DFT results

WMoS4 (Pmmn), sheet, 2 layers / PBE+D3(BJ) / cleavage energy Ecl 0.56 J m-2
monoclinic MgPb7S8 (P2/m) / PET-OMAD-S (machine-learned potential) / bulk modulus 54 GPa
tetragonal SnSi2Ge3 (I-4m2) / PET-OMAD-S (machine-learned potential) / elastic constant C44 36.90 GPa
monoclinic Ti3Ta2NbC6 (C2/m) / PET-OMat-S (machine-learned potential) / formation energy -0.79 eV atom⁻¹
tetragonal LaCo2Ge2(100) surface (I4/mmm), 8.0 Å thin film / PBEsol / surface energy 1.54 J m-2
tetragonal YIrCoSi2(100) surface (I-4m2), 4.0 Å thin film / PBE / mean nearest-neighbor separation 2.367 Å / slab thickness between the outermost nuclei 3.176 Å / minimum interatomic distance 2.299 Å
trigonal ordered Cd0.5Hg0.5S0.5Te0.5(11-20) surface (P3m1), 6.6 Å thin film / PBEsol / IP 5.57 eV
RuCo (R-3m) / r²SCAN (remark: not the ground state) / density of states N(E) averaged over approximately EF ± 0.2 eV 1.304 states/eV per atom / mean carrier speed at the Fermi energy 4.030 10⁵ m/s / spin polarisation of the electronic states near the Fermi level -11.77 % / largest atomic spin magnetic moment 1.831 Bohr magnetons
NaCl-type LuN(001) surface, 11.7 Å thin film / PBEsol / surface energy 1.32 J m-2
monoclinic ordered SiSe0.5S1.5 (C2) / PBE+D3 / directionally averaged hole effective mass (harmonic mean) 1.111 mₑ
Pd (Fm-3m), (001) surface, 3.9 Å film / PBE / density of states N(E) averaged over approximately EF ± 0.2 eV 2.073 states/eV per atom
orthorhombic RuIr(001) surface (Pmmn), 4.7 Å thin film / PBE / surface energy 3.50 J m-2
orthorhombic Ge2Sc3BiSe4Te4 (Pmm2) / MACE-MPA-0 (machine-learned potential) / cell volume per atom 28.1 Å3/atom
1T-HfSe2 (P-3m1), sheet, 1 layer / PBE+D3(BJ) / electron affinity χ 4.95 eV
Ge / PET-OMAD-S (machine-learned potential) / cell volume per atom 22.8 Å3/atom; vs expt.: volume = 22.64 Å³/atom (298 K, diffraction)
monoclinic GaAl2N3 (Cm) / PBEsol / mean separation ⟨d⟩ between gallium and its 4 closest neighbors 1.940 Å
monoclinic NiNbO4(001) surface (P2/c), 9.9 Å thin film / optB88-vdW / electron affinity χ 6.89 eV
orthorhombic ordered Cd0.25Zn0.75S0.5Se0.5 (Cmm2) / PBEsol (remark: doubtful) / ε(0) 10.1
GaSb(110) surface, 4.3 Å thin film / r²SCAN / IP 5.00 eV; vs expt.: ionisation energy = 4.91 eV ((110) face)
orthorhombic TiMoCo2Si2 (Pmc21) / PBEsol (remark: without LO-TO splitting) / maximum zone-center phonon frequency (no LO-TO splitting) 476 1/cm
hexagonal AlCu (P63/mmc), Pd-for-Cu substitution, site fraction 1/18 / PBEsol / cell parameter a 2.757 Å / length of lattice vector c 8.084 Å / ⟨d⟩ from the doped site to its 12 NNs 2.692 Å / relative change in volume per atom 0.443 %
Nb5CN4 (I4/m), (001) surface, 4.4 Å film / PBE / mean nearest-neighbor separation 2.154 Å / slab thickness between the outermost nuclei 2.710 Å / minimum interatomic distance 2.144 Å
monoclinic Cu4SeSO10 (Cm) / PBE (remark: doubtful) / density of states N(E) averaged over approximately EF ± 0.4 eV 0.354 states/eV per atom
hexagonal delafossite CuScO2(11-20) surface, 4.9 Å thin film / rigid-ion Morse (force field) / surface energy 1.21 J m-2
tetragonal ordered Ba0.2Ca0.8 (I4/m) / PBEsol / cell parameter a 8.804 Å / length of lattice vector c 5.664 Å / volumetric mass density 2.252 g/cc / mean nearest-neighbor separation 3.863 Å / mean separation ⟨d⟩ between barium and its 12 closest neighbors 3.977 Å
tetragonal Zr2N (P42/mnm), Nb-for-Zr substitution, doped with 6.25% niobium / AM05 / density of states N(E) averaged over approximately EF ± 0.4 eV 0.488 states/eV per atom
orthorhombic BaLaGaO4 (P212121), Cd-for-Ga substitution, site fraction 1/4 / HSE06@PBE / calculated largest spacing between adjacent energy levels near the Fermi level 3.767 eV / calculated electronic gap between occupied and empty levels 0.853 eV / cell spin magnetic moment 1 Bohr magnetons / largest atomic spin magnetic moment 0.159 Bohr magnetons
rock-salt SiC (Fm-3m) / r²SCAN (remark: doubtful) / density of states N(E) averaged over approximately EF ± 0.4 eV 0.088 states/eV per atom
orthorhombic ordered Hf0.8Zr0.2N (Immm), O-for-N substitution (site 3 of 3), doped with 20% oxygen / PW91 / density of states N(E) averaged over approximately EF ± 0.4 eV 0.348 states/eV per atom
Si3CSn2 (Imm2), (010) surface, 5.9 Å film / vdW-DF-cx / WF 4.53 eV
hexagonal TaWS4 (P-6m2), vanadium-for-Ta substitution, site fraction 1/4 / LDA (remark: doubtful: it includes the strain energy of another functional's geometry) / substitution energy 0.39 eV
CaN2 (I4/mmm), B substituting for N, 1 in 16 / LDA / density of states N(E) averaged over approximately EF ± 0.4 eV 0.450 states/eV per atom